DFT results

1. WC-type TaN: HSE06 volume 10.7 Å³ per atom; vs experiment: volume 10.78 Å³/atom (diffraction)
2. HgAsP (#160): MACE-MPA-0 (machine-learned potential) volume 27.5 Å³ per atom